Computed values

* fluorite-type lutetium dihydride (space group Fm-3m): HSEsol cell length a 4.981 angstrom [experiment: a = 5.032 Å (cubic fluorite, powder XRD)]
* BiCdO2Cl (space group P21/m): PBE0 formation energy per atom -1.23 eV per atom
* SrCd2Sb2 (space group P-3m1): DFT (r2SCAN) cell length a 4.750 angstrom, c-axis lattice parameter 7.878 angstrom [experiment: a = 4.709, c = 7.822 Å (diffraction)]
* fluorite-type AuIn2: r²SCAN+D4 incompressibility 72 GPa
* rock-salt zirconium(IV) carbide (space group Fm-3m): rev-vdW-DF2 second-order elastic constant C33 484 GPa, second-order elastic constant C44 153 GPa, second-order elastic constant C66 153 GPa [experiment: C44 = 159.3 GPa (cubic, single crystal, 298 K)]
* rock-salt PbSe (space group Fm-3m): AM05 TO(Γ) frequency 42.6 cm^-1 [experiment: zone-centre TO phonon = 44 cm⁻¹ (300 K)]
* rutile manganous fluoride (space group P42/mnm): MS2 (remark: in its own antiferromagnetic order) net magnetization 0.00 μB/atom
* α-quartz GeO2 (space group P3121): revTPSS V/N 14.1 Å^3/atom [experiment: volume = 13.53 Å³/atom (diffraction)]
* β-manganous sulfide: LAK cell length a 5.631 angstrom [experiment: a = 5.59 Å (B3)]
* Sc5Ge3 (space group P63/mcm): DFT (r2SCAN) crystal cohesive energy 4.89 eV per atom
* orthorhombic diantimony triselenide (space group Pnma): DFT-PBE (remark: without LO-TO splitting) highest Γ-point phonon frequency 220 cm^-1 [experiment: highest zone-centre phonon = 213 cm⁻¹ (at 300 K, by Raman spectroscopy, on a single crystal)]
* pyrite-type platinum diantimonide: RPBE polycrystalline shear modulus G 52.7 GPa, orientation-averaged Young's modulus 134 GPa, effective isotropic Poisson ratio 0.269, second-order elastic constant C11 196 GPa, second-order elastic constant C12 46.6 GPa, second-order elastic constant C13 46.6 GPa [experiment: C11 = 260 GPa (pyrite, single crystal, 298 K, ultrasonic pulse-echo), C12 = 68 GPa (pyrite, single crystal, 298 K, ultrasonic pulse-echo)]